Calculated properties

At the DFT-r2SCAN level, the (100) surface plane of lautite (CuAsS) (slab thickness = 22.9 Å) shows an ionization potential of 4.44 eV. At the DFT-PBE level, the (110) surface plane of rock-salt SrTe (slab thickness = 7.0 Å) shows an ionization potential of 3.76 eV. According to DFT-r2SCAN, a sheet of 2H-VTe2 (P63/mmc) (4 layers) has an ionization potential of 4.97 eV. According to LAK, the (11-20) surface plane of B₃BiAsSb (P3m1) (slab thickness = 7.3 Å) has an ionization potential of 4.75 eV. At the DFT (LDA) level, the (110) surface plane of rock-salt CaTe (slab thickness = 6.7 Å) shows an ionization potential of 4.09 eV. At the vdW-DF-cx level, a two-dimensional structure of rucklidgeite (PbBi₂Te₄) (R-3m) (2 layers thick) shows an ionization potential of 5.19 eV. According to r2SCAN+rVV10, the (11-20) surface plane of GaAlN₂ (P3m1) (slab thickness = 6.3 Å) has an ionization potential of 6.10 eV. According to DFT-PBEsol, a two-dimensional structure of FePS₃ has an ionization potential of 4.91 eV. At the PBE+D2 level, the (11-20) surface plane of Al₂PAs (P3m1) (slab thickness = 6.0 Å) shows an ionization potential of 5.55 eV. According to HSE06@PBE, a two-dimensional structure of SnPt₂S₆ (C2/m) (2 layers thick) has an ionization potential of 6.67 eV. At the HSEsol level, the (10-10) surface plane of YAl₂N₃ (P-3m1) (slab thickness = 13.4 Å) shows an ionization potential of 2.85 eV. According to DFT-PBE, the (11-20) surface plane of HgCdSeTe (R3m) (slab thickness = 6.8 Å) has an ionization potential of 5.28 eV. At the HSE06@PBE level, the (100) surface plane of KAuS (Cmcm) (slab thickness = 9.4 Å) shows an ionization potential of 4.95 eV. At the PBE0@PBE level, S-site I (IS) (site 3 of 4) in a sheet of Mo₃S₄Se₂ (1 out of 12) (remark: doubtful) shows an ionization potential of 4.57 eV. At the DFT-HSE06 level, a two-dimensional structure of InCl shows an ionization potential of 5.67 eV. At the DFT (LDA) level, the (11-20) surface plane of GaAl₂PAs₂ (P3m1) (slab thickness = 4.0 Å) shows an ionization potential of 5.81 eV. According to DFT-PBE, the (11-20) surface plane of Zn₂SSe (R3m) (slab thickness = 3.9 Å) has an ionization potential of 5.89 eV. When SiO2 (amorphous) is measured, the ionisation energy is 9.4 eV. At the DFT (LDA) level, the (001) surface plane of low cristobalite (SiO₂) (slab thickness = 8.7 Å) shows an ionization potential of 8.38 eV. At the DFT-PBE level, the (11-20) surface plane of B4 MgSe (slab thickness = 8.4 Å) shows an ionization potential of 6.59 eV. At the r2SCAN+D3(BJ) level, a two-dimensional structure of In₄TeSeS₂ (Pm) (1 monolayer) (remark: doubtful) shows an ionization potential of 5.86 eV. At the DFT-r2SCAN level, a (11-20) film of ScYN2 (about 8 Å thick) shows an ionization potential of 3.09 eV. According to DFT (LDA), the (11-20) surface plane of MgPbSeTe (R3m) (slab thickness = 8.5 Å) has an ionization potential of 5.28 eV. According to DFT-PBEsol, the (10-10) surface plane of In₅AlN₆ (P31m) (slab thickness = 15.6 Å) has an ionization potential of 5.39 eV. According to DFT-PBE, the (100) surface plane of tetragonal ZrO₂ (slab thickness = 3.6 Å) has an ionization potential of 6.25 eV. According to DFT-PBEsol, the (110) surface of alpha-Sn (Fd-3m) (9.2 Å film, hydrogen-capped) has an ionization potential of 4.51 eV. According to DFT-PBE, the (110) surface of zinc-blende CuCl (F-43m) (13.1 Å film) has an ionization potential of 5.22 eV. According to PBE+D3(BJ), a sheet of InGaSe2 (R3m) (3 layers) (remark: doubtful) has an ionization potential of 5.12 eV. At the DFT-PBE level, a two-dimensional structure of Zr₃TeS₅ shows an ionization potential of 5.82 eV. When SnO2 (rutile, P42/mnm) is measured, the ionisation energy is 8.5 eV. At the HSE06@PBE level, the (001) surface plane of cubic SnO₂ (Pa-3) (slab thickness = 10.2 Å) shows an ionization potential of 8.61 eV. In the lab, the (110) surface of ZnTe (F-43m) shows an ionisation energy of 5.76 eV ((110) face). According to DFT-PBE, the (110) surface plane of zinc-blende ZnTe (slab thickness = 8.7 Å) has an ionization potential of 5.23 eV. According to DFT-PBE, the (11-20) surface plane of SiGe (P3m1) (H-passivated thin film, t = 6.0 Å) has an ionization potential of 4.76 eV. At the DFT-PBEsol level, the (11-20) surface of Ga3P2As (P3m1) (3.9 Å film) shows an ionization potential of 5.45 eV.